formula	symmetry	case	functional	remark	result	experimental value
Sc₂In₂O	No. 166	-	MACE-MPA-0 (machine-learned potential)	without LO-TO splitting	highest Γ-point phonon frequency 313 cm-1	-
SrCa₂LaIr	No. 123	-	PBEsol	-	average volume per atom 36 Å3/atom	-
TiPtAu	No. 129	-	HSE12s	-	average volume per atom 16 Å3/atom	-
TaIrGe	No. 216	-	PBEsol	-	calculated direct band gap 1.603 eV	-
Ni₅Al	No. 65	-4.5% uniaxial strain along [001], other dimensions held	LDA	-	average DOS within approximately ±0.2 eV of the Fermi level 1.169 states/eV per atom; near-EF spin polarization -35.60 %; largest on-site spin moment 0.230 Bohr magnetons	-
Mg₄Se₇O	No. 146	-	PBEsol	-	E_f -0.9 eV atom⁻¹	-
CoAuIn₃	No. 156	at 3 GPa	PBEsol	-	average DOS within approximately ±0.2 eV of the Fermi level 0.333 states/eV per atom; orientationally averaged unscreened plasma frequency 4.264 eV; ab-plane unscreened plasma frequency 4.691 eV; Drude plasma frequency for light polarized along c 3.246 eV; ⟨ρλ⟩ (orientational average) 18.75 10⁻¹⁶ Ω m²; product of resistivity and electron mean free path in the ab plane 15.70 10⁻¹⁶ Ω m²	-
rock salt scandium monosulphide	No. 225	-	r²SCAN-L	-	average volume per atom 18 Å3/atom	volume = 17.23 Å³/atom (diffraction)